{"compound": "AgSbTe2", "space_group": "R-3m", "measured": "AgSbTe2 (P4/mmm): volume 27.91 Å³/atom (293 K, diffraction)", "method": "r2SCAN+rVV10", "V/N [Å³ per atom]": 27.8}
{"compound": "manganese indium tantalum oxide MnInTaO6", "space_group": "No. 102", "method": "r2SCAN+U", "V/N [Å³ per atom]": 11.2}